DFT results

crystal	symmetry	functional	remark	result	expt.
CdHgPCl	C2/m	HSE06	-	calculated minimum vertical gap between the valence and conduction bands 1.28 eV	-
Bi2BaO4	C2/m	HSE06	-	calculated minimum vertical gap between the valence and conduction bands 3.92 eV	-
Pb2GeS4	C2/c	HSE06	-	calculated minimum vertical gap between the valence and conduction bands 1.36 eV	Pb2GeS4 (α, monoclinic, P21/c): band gap = 2.29 eV
TiGa2Sr3O8	Pca21	HSE06	-	calculated minimum vertical gap between the valence and conduction bands 4.19 eV	-
K2PtAs2	Cmcm	HSE06	-	calculated minimum vertical gap between the valence and conduction bands 0.86 eV	-
alpha-KBH4	F-43m	HSE06	-	calculated minimum vertical gap between the valence and conduction bands 7.71 eV	-
MnKOBr2	P4/mbm	r2SCAN+rVV10	-	calculated minimum vertical gap between the valence and conduction bands 0.89 eV	-
WNbK3O7	Cmc21	HSE06	-	calculated minimum vertical gap between the valence and conduction bands 3.19 eV	-
Li4SrBi2	P63/mmc	r2SCANh	-	calculated minimum vertical gap between the valence and conduction bands 1.47 eV; ρ 5.15 g/cc	-
HoTlS2	R-3m	HSE06	4f levels left out	calculated minimum vertical gap between the valence and conduction bands 3.22 eV	-
alpha-Zr2N2S	-	HSE06	-	calculated minimum vertical gap between the valence and conduction bands 2.60 eV	-
LiBrO3·H2O	P1	HSE06	-	calculated minimum vertical gap between the valence and conduction bands 5.55 eV	-
Li3S2	P21/c	r2SCAN	-	calculated minimum vertical gap between the valence and conduction bands 2.59 eV	-
cubic SnBaO3	Pm-3m	HSE06	-	calculated minimum vertical gap between the valence and conduction bands 2.95 eV; calculated band gap with SOC 2.51 eV	smallest direct gap = 3.57 eV (cubic perovskite, single crystal, 300 K, STEM-EELS), band gap = 3.1 eV (perovskite)
Ta2SrBa3O9	P-3m1	HSE06	-	calculated minimum vertical gap between the valence and conduction bands 5.07 eV	-
SrCS3	R3c	HSE06	-	calculated minimum vertical gap between the valence and conduction bands 2.03 eV	-